revPBE gives scheelite-type CaWO₄ a maximum Gamma-point phonon wavenumber with the LO-TO correction of 886 1/cm.

PET-OMat, harmonic, on a structure that the potential relaxed and DFT didn't predicts that cubic Co₃O₄ (remark: without LO-TO splitting) has a highest optical phonon frequency at Γ of 684 1/cm. In experiments on it, the highest zone-centre phonon is 691 cm⁻¹ (spinel, 312 K, A1g, Raman-active modes only).

BEEF-vdW gives Mn₃Sn (P6₃/mmc) a net magnetization of 0.60 μB per atom.

MACE-MPA-0 (a learned potential that was trained on PBE), at its own relaxed structure and not DFT's gives LaPO₄ (P2₁/c) a formation enthalpy of -2.98 eV atom⁻¹. In the lab, it shows a formation enthalpy of -1912.5 kJ/mol (monoclinic, 298 K).

r2SCAN+D4 gives Ba₂SmInSe₅ (Cmc2₁) an a-axis lattice constant of 4.308 Å, a lattice parameter b of 19.004 Å and a lattice parameter c of 13.372 Å. Experiment gives Ba2SmInSe5 (Cmc21) a = 4.287, b = 18.805, c = 13.25 Å (153 K, diffraction, on the paper's own axes).

r2SCAN meta-GGA predicts that Ba2ZnWO6 (Fm-3m) has a volume per atom of 13.5 Å^3/atom. As measured, it has a volume of 13.37 Å³/atom (diffraction).

HSEsol predicts that cubic SrTiO3 (Pm-3m) has a maximum Gamma-point phonon wavenumber with the LO-TO correction of 805 1/cm.

HSE06+D3 predicts that SiI₄ (Pa3̄) has a formation enthalpy of -0.39 eV atom⁻¹. Measurements on SiI4 (Pa-3) find a formation enthalpy of -189.5 kJ/mol (298 K).

DFT (PBE) predicts that TaNi3 (P21/m) has a formation enthalpy of -0.37 eV atom⁻¹.

r2SCAN with independent particles and HSE06's gap, where absorption reaches 1 per μm predicts that PdSe (P42/mbc) (on the r2SCAN structure) (remark: by direct transitions alone, 0.10 eV above the indirect gap) has a computed optical bandgap of 1.02 eV. In experiments on PdSe (P42/m), the band gap is 0.2 eV (thermal gap).

rVV10 gives FeAl (Pm3̄m) a formation enthalpy of -0.34 eV atom⁻¹. When it is measured, the formation enthalpy is -50 kJ/mol, or -0.26 eV/atom (B2).

r2SCAN meta-GGA predicts that hexagonal WC (P6̄m2) has a longitudinal sound speed cl of 7.17 km s⁻¹, a transverse sound velocity of 4.37 km s⁻¹ and a Debye temperature of 655 K. As measured, it has a longitudinal speed of sound of 7060 m/s (ceramic, hot-pressed armor-grade), a transverse speed of sound of 4.18 km/s (ultrasonic) and a Debye temperature of 493 K (hexagonal, calorimetric, computed per mole of metal atoms only, low-temperature specific heat).

PET-OMATPES (a learned potential that was trained on r2SCAN), at its own relaxed structure and not DFT's predicts that CaC2-type LuC2 (I4/mmm) has a formation enthalpy of -0.35 eV atom⁻¹. Experimentally, it has a formation enthalpy of -117 kJ/mol (298 K).

DFT (PBEsol) predicts that Rh₂FeSn (I4/mmm) has a formation enthalpy of -0.27 eV atom⁻¹.

RPBE predicts that Ba₂YGaTe₅ (Cmc2₁) has a formation enthalpy of -1.32 eV atom⁻¹.

DFT-LDA gives rock salt BaS an elastic stiffness constant C33 of 116 GPa, an elastic stiffness constant C44 of 18.3 GPa and an elastic stiffness constant C66 of 18.3 GPa.